PbSnSSe (Amm2), at 6 GPa / DFT (PBEsol) / cell volume per atom: 22.9 Å3/atom
Cu2Al3 (P-3m1, no. 164) / r2SCAN meta-GGA / cell volume per atom: 14.5 Å3/atom
AsTaO4 (Cmmm, no. 65), 4.5 GPa / DFT-LDA / cell volume per atom: 11.6 Å3/atom
SnGe6Si3 (Cm), +1.2% uniaxial strain along [100] / DFT (PBEsol) / cell volume per atom: 23.1 Å3/atom
cubic ScPb2TaO6 / MACE-MPA-0 (machine-learned potential) / cell volume per atom: 13.9 Å3/atom
In3PAs2 (C2, no. 5), C2 site ordering, fraction of unlike pairs = 56% / DFT (PBE) / cell volume per atom: 28.8 Å3/atom
MoNiSi (F-43m, no. 216) / DFT (PBEsol) / cell volume per atom: 14.2 Å3/atom
Ta3Mn2Ga6 (Pmmn, no. 59) / DFT (PBE) / cell volume per atom: 15.4 Å3/atom
Cd2STe (P-4m2) / DFT-LDA / cell volume per atom: 27.7 Å3/atom
BaMgMoWO8 (I-4, no. 82) / BLYP / cell volume per atom: 14.9 Å3/atom
TaTiRu3Co3 (P4mm, no. 99), biaxially strained by -2% in the (001) plane / r2SCAN meta-GGA / cell volume per atom: 12.7 Å3/atom
InAlNSb (R3m, no. 160), 4 GPa / DFT-LDA / cell volume per atom: 19.8 Å3/atom
IrAg3 (Pmm2, no. 25) / PET-OMat-S (machine-learned potential) / cell volume per atom: 16.7 Å3/atom
cubic germanium telluride / DFT (PBE) / cell volume per atom: 27.2 Å3/atom; vs observed: volume = 26.81 Å³/atom (diffraction)
InGaO2 (P63/mmc) / PET-MAD-S 1.6+D3(BJ) (machine-learned potential) / cell volume per atom: 12.5 Å3/atom
bismuth scandate (BiScO3) (R3c, no. 161), 5 GPa / CHGNet 0.3.0 (machine-learned potential) / cell volume per atom: 13.3 Å3/atom; vs observed: BiScO3 (C2) at ambient pressure: volume = 13.73 Å³/atom (diffraction)